How well do first-principles methods describe C8H6Cl4CuN4 (P21/c)?

Volume: calculated: r2SCAN+rVV10 12.28 Å³/atom | measured: 12.70 Å³/atom (123 K, diffraction)